Simulation summary

We ran LDA on hexagonal Nb4Ag3 intermetallic in #191 (remark: doubtful: it includes the strain energy of another functional's geometry) and found that its formation energy from the elements is 0.29 eV per atom.
When a neutral C interstitial in YCu4Ga8 in C2/m (26-atom cell, from the pure elements) is calculated with LDA (remark: doubtful: it includes the strain energy of another functional's geometry), the formation energy E_f is 2.33 eV.
We ran evGW0@PBEsol on Cs3RbPt2Bi4 in Amm2 and found that its theoretical band gap is 0.78 eV.
When BaCaCoN2 in C2/m is calculated with PBEsol, the DOS within ~0.4 eV of EF is 0.566 states/eV per atom, the spin polarization P close to the Fermi level is -40.34 %, the G_VRH is 24.72 GPa, the isotropic Young's modulus in the Voigt–Reuss–Hill (VRH) scheme is 65.20 GPa, the maximum local spin moment is 0.751 μ_B and the Voigt-Reuss-Hill Poisson ratio ν_VRH is 0.319.
When a neutral Hf-site vacancy (VHf) (site 1 of 2) in monoclinic Hf6C5O in #12 (36-atom cell, from the pure elements) is calculated with r2SCAN, the formation energy E_f is 6.57 eV.
When the (010) face of monoclinic LaCoC2 (lanthanum cobalt carbide) in #9 (8.1 Å film) is calculated with r2SCAN (remark: doubtful: the gap is so narrow that the bands may be crossed or inverted), the theoretical band gap is 0.05 eV.
We ran r2SCAN on a neutral Li antisite on the Te site (LiTe) in a sheet of Li2TeI6 (63-atom cell) and found that its work function φ is 6.39 eV.
When Na at the Sr position (NaSr) in tetragonal Sr2Zn4AlSn3 intermetallic in #115 (1 in 8) is calculated with PBEsol, the DOS within ~0.4 eV of EF is 0.249 states/eV per atom.
We ran PBEsol on a neutral As-on-In antisite (site 5 of 7) in In7GaAs5Sb3 in R3m (48-atom cell, from the pure elements) (remark: doubtful: it relaxed to a cell whose proportions differ from the given one's by over 8%) and found that its formation energy E_f is 1.66 eV.
When CdI2-type HfSe2 is calculated with r2SCAN (remark: doubtful: it includes the strain energy of another functional's geometry), the formation energy from the elements is -1.56 eV per atom.
We ran PBEsol on cubic La4Si3 (lanthanum silicide) in #220 (remark: doubtful: the average over energy may be far from the value at the Fermi level itself, and can even change the other way) and found that its DOS within ~0.4 eV of EF is 0.668 states/eV per atom.
Experiment gives undoped LaVO4 (monoclinic monazite, P21/c) a band gap of 3.5 eV (powder). We ran HSE06 on W at the vanadium position (W_{V}) in tetragonal LaVO4 (12.5% W) and found that its theoretical largest gap near EF is 4.394 eV and its theoretical E_gap (HOMO-LUMO) is 0.000 eV.
We ran HSE06 on Au substituting for Cu (5-fold site) in Sr2MnCu3As4 in P-4m2 (16.7% Au) (remark: not the ground state) and found that its DOS within ~0.4 eV of EF is 0.112 states/eV per atom, its spin polarization P close to the Fermi level is 12.30 %, its total magnetic moment per cell is 9.874 μ_B and its maximum local spin moment is 4.445 μ_B.
We ran MACE-MPA-0 (machine-learned potential) on rhombohedral NbMo6 intermetallic in #166 and found that its bulk modulus is 308 GPa.
When a neutral Sr-site vacancy (VSr) in tetragonal SrZnSbF in #129 (32-atom cell) is calculated with r2SCAN, the mean outward relaxation of the nearest neighbours around the defect is 0.271 Å and the maximum host-atom displacement is 0.273 Å.
We ran r2SCAN on a neutral Ge-site vacancy (VGe) in rhombohedral Mg2Cu3Ge (magnesium copper germanide) in #166 (24-atom cell) and found that its mean outward relaxation of the nearest neighbours around the defect is -0.039 Å and its maximum host-atom displacement is 0.059 Å.
We ran HSE06 on a neutral Ni-site vacancy (VNi) in cubic NiAu7 intermetallic in #225 (32-atom cell) (remark: doubtful: the average over energy may be far from the value at the Fermi level itself, and can even change the other way) and found that its DOS within ~0.4 eV of EF is 0.294 states/eV per atom.
When monoclinic BeCu3Se2Te2 in #5 is calculated with PBEsol, the R at 589 nm is 55.77 %, the index of refraction at 589 nm is 0.496, the Im(ñ) at 589 nm is 1.500, the index of refraction at 193 nm is 1.800 and the Im(ñ) at 193 nm is 1.794.
When the (100) face of tetragonal SrScAs (strontium scandium arsenide) in #139 (8.7 Å film) is calculated with r2SCAN, the nearest-neighbor distance averaged over all atoms is 2.950 Å, the z_max − z_min of the slab's atomic positions is 7.325 Å and the smallest interatomic separation is 2.789 Å.
When monoclinic La3Ag2Al4 intermetallic in #12 is calculated with r2SCAN, the DOS within ~0.2 eV of EF is 0.639 states/eV per atom.
We ran r2SCAN on the neutral As self-interstitial (As_{i}) in trigonal BaSbAsO6 in #149 (27-atom cell, from the pure elements) and found that its formation energy E_f is 4.35 eV.
We ran HSEsol on the (100) face of orthorhombic VCu3O6 (vanadium copper oxide) in #36 (7.9 Å film) and found that its magnetic moment per atom is 0.20 μB/atom.
We ran TASK on CuAgZnSiS4 in Pc and found that its theoretical band gap is 2.51 eV.
When RhIn2S4 in Imma is calculated with r2SCAN, the cell parameter a is 7.465 Å, the unit-cell edge length b is 7.727 Å and the unit-cell parameter c is 10.34 Å.